DFT results

Within r2SCAN meta-GGA, Rh2CoSb in I4/mmm is found to have a cell parameter a of 4.028 Å, a lattice constant c of 7.182 Å, a density of 11.02 g/cm^3, an average nearest-neighbour interatomic distance of 2.698 Å and a separation of the closest pair of atoms of 2.698 Å. Measurements on it find a = 4.039, c = 7.105 Å (tetragonal D022 Heusler, single crystal, diffraction). Within r2SCAN meta-GGA, Hg2AlGa3Se4Te4 in C2 is found to have an electron effective mass of 0.15 m0. Within r2SCAN meta-GGA, Zr2SeTe3 in Pm, No. 6 (remark: doubtful: it includes the strain energy of another functional's geometry) is found to have a ΔH_f of -1.2 eV atom⁻¹. Within HSE06 hybrid DFT, a Pd atom occupying a Ca lattice site in cubic calcium metasilicate perovskite (25% Pd substitution) (remark: doubtful: the cells may differ in a second way, such as a distortion that only some of them made, so their differences needn't come from the stated change) is found to have a calculated largest spacing between adjacent energy levels near the Fermi level of 2.750 eV and a calculated energy gap between occupied and unoccupied states of 2.750 eV. Within SOGGA, Pb5Sn2S7(001) surface in P-1, No. 2 (9.2 Å thick film) (remark: doubtful: it includes the strain energy of another functional's geometry) is found to have a surface energy of 0.3 J/m^2. Within HISS, the (100) surface of Mg6CuZn in I4/mmm (4.4 Å film) (remark: doubtful) is found to have a workfunction of 3.6 eV. Within r2SCAN meta-GGA, a neutral missing Ca atom in a sheet of Ca2PbBr6 (supercell size: 27 atoms) is found to have an electron affinity χ of 6.8 eV. A S atom occupying an O lattice site (site 2 of 2) in BaNi2V2O8 (barium nickel vanadate) in R-3, No. 148 (1 in every 32 substituted) was studied in GGA-PBEsol, where its total spin moment per cell equals 0.000 Bohr magnetons and its maximum site-projected spin moment equals 1.370 Bohr magnetons. CaCo2Si2(100) surface in I4/mmm, No. 139 (5.8 Å thick film) was studied in r2SCAN meta-GGA, where its surface energy equals 2.0 J/m^2. A neutral missing Cd atom (site 4 of 4) in Cd4Zn2Se5Te in Cm, No. 8 (vs. pure elements, 36 atoms/cell) was studied in HSE06 hybrid DFT (remark: doubtful: it includes the strain energy of another functional's geometry), where its E_form equals 4.1 eV. VPd5Cu4(110) surface in P4/mmm, No. 123 (8.5 Å thick film) was studied in HSE06 hybrid DFT, where its calculated E_g equals 0.0 eV. Neutral antisite Cd on the Zn sublattice (site 2 of 2) in Mg3CdZn2Se6 in Cm, No. 8 (vs. pure elements, 36 atoms/cell) was studied in PET-OMat-S (machine-learned potential), where its E_form equals 0.1 eV.